Compound	Symmetry	Case	Method	Result	experiment
ZrAl$_2$SrO$_6$	R32, No. 155	at 8 GPa	HSE06@PBE	calculated minimum direct energy gap 5.642 eV	-
Sn$_2$S$_3$Te	R-3m, No. 166	+2% uniaxial strain along [11-20]	PET-OMAD-S (machine-learned potential)	average volume per atom 25 Å³/atom	-
PbHfSrBaO$_6$	F-43m, No. 216	-	SCAN	calculated band gap 2.9 eV	-
TiFe$_2$BaO$_6$	R3, No. 146	on the lattice of BaFe2HfO6	r2SCAN	largest local magnetic moment (spin contribution) 3.935 μ_B	-
orthorhombic SnAg$_3$	-	+2.4% biaxial strain in the (010) plane	PBE	density of electronic states g(E) within roughly 0.2 eV on either side of the Fermi level 0.289 states/eV per atom; ΔE vs. the undeformed cell 7.685 meV atom⁻¹; average in-plane stress (tensile positive) 2.558 GPa	-
CrNaSe$_2$	R-3m, No. 166	+1% biaxial strain in the (0001) plane	PBE+U	net magnetization 0.8 Bohr magnetons per atom	unstrained CrNaSe2 (R-3m): saturation moment per atom 0.75 μB (single crystal, in a saturating field, 2 K, SQUID magnetometry)
MgZn5S5Te	P3m1	-	MACE-MPA-0 (machine-learned potential)	heat of formation -0.8 eV atom⁻¹	-
In$_2$O$_3$	C2/m, No. 12	+2% biaxial strain in the (100) plane	r2SCAN	length of lattice vector a 11.94 Å; b lattice parameter 3.379 Å; length of lattice vector c 7.014 Å; calculated density 6.799 g/cm3; average nearest-neighbour interatomic distance 2.101 Å; shortest In–neighbor distance in the first coordination shell 2.054 Å	unstrained In2O3 (bcc, Ia-3): density 7.18 g/cm³
SnMgSSe	R3m, No. 160	-	PBEsol	average volume per atom 23 Å³/atom	-
In$_3$TiO$_6$	R3, No. 146	+1.2% uniaxial strain along [11-20]	SevenNet-l3i5 (machine-learned potential)	average volume per atom 13 Å³/atom	-
SnS2	-	sheet	PBE+D3(BJ)	lowest zone-centre optic mode frequency (negative when imaginary) 192.8 cm^-1	-
Zn$_2$HgO$_3$	P3m1, No. 156	-	r2SCAN	average volume per atom 13 Å³/atom	-
antiperovskite SnCo$_3$C	-	-	PBEsol	net magnetization 0.3 Bohr magnetons per atom	-
Ta$_3$ZrC$_4$	C2/m, No. 12	-	r2SCAN	average volume per atom 12 Å³/atom	-
Mo$_2$WTa$_2$	Fmmm, No. 69	+1.6% uniaxial strain along [001], other dimensions held	PET-OMAD-S (machine-learned potential)	ΔE vs. the undeformed cell 4.204 meV atom⁻¹; uniaxial stress (tension positive) 5.096 GPa	-
TaAlC$_2$	P6$_3$mc, No. 186	-	PBEsol	heat of formation 0.0 eV atom⁻¹	-